cubic Laves phase CePt₂; r2SCANh; unit-cell edge length a: 7.761 Å; vs measured: a = 7.73 Å (MgCu2 type (C15), X-ray diffraction)
wolframite indium tantalate (No. 13); vdW-DF2; unit-cell edge length a: 4.941 Å; b lattice parameter: 5.973 Å; cell length c: 5.308 Å; unit-cell angle β: 91.27 deg; vs measured: a = 4.826, b = 5.775, c = 5.155 Å (wolframite, powder XRD, on the paper's own axes)
calcia (CaO); optB86b-vdW; unit-cell edge length a: 4.786 Å; vs measured: a = 4.81 Å (face-centred cubic)
gallium(III) chloride (GaCl₃) (No. 12); r2SCAN+D4; unit-cell edge length a: 12.012 Å; b lattice parameter: 6.809 Å; cell length c: 7.019 Å; unit-cell angle β: 125.84 deg